DFT results

## cubic K$_3$ScF$_6$ [Fm$\bar{3}$m, #225]
LDA results
remark: doubtful: it includes the strain energy of another functional's geometry
heat of formation: -3.5 eV/atom

## TaAsO [P2$_1$/c, #14]
r2SCAN results
heat of formation: -1.4 eV/atom

## GaNbS2Se2 [Pm]
PBE+D3(BJ) results
heat of formation: -0.7 eV/atom

## magnesium metasilicate [C2/m, #12]
MACE-MPA-0+D3(BJ) (machine-learned potential) results
heat of formation: -2.8 eV/atom
expt.: MgSiO3 (phase not stated): formation enthalpy = -1548 kJ/mol (298 K)

## silicon carbide [Cm, #8]
PBE results
heat of formation: 0.4 eV/atom
expt.: SiC (F-43m): formation enthalpy = -73.1 kJ/mol (give or take 0.033, at 298 K)

## YSiGeNbO8 [I-4m2]
revTPSS results
remark: doubtful: it includes the strain energy of another functional's geometry
heat of formation: -2.6 eV/atom

## Pt$_2$LiIn [P4/mmm, #123]
r2SCAN results
remark: doubtful: it includes the strain energy of another functional's geometry
heat of formation: -0.7 eV/atom

## ordered In$_{0.75}$Ga$_{0.25}$N [Cm, #8]
PET-MAD-S 1.6 (machine-learned potential) results
heat of formation: -0.2 eV/atom

## titanium arsenide [P6$_3$/mmc, #194]
PBEsol results
remark: doubtful: it includes the strain energy of another functional's geometry
heat of formation: -1.0 eV/atom

## SrGd2Pd6P6 [Immm]
PBE+U results
heat of formation: -0.9 eV/atom

## Mo4SSe4Te3 [P3m1]
vdW-DF-cx results
remark: doubtful: it includes the strain energy of another functional's geometry
heat of formation: -0.5 eV/atom

## CoNi$_2$Fe [P4/mmm, #123]
r2SCAN results
remark: doubtful: it includes the strain energy of another functional's geometry
heat of formation: -0.1 eV/atom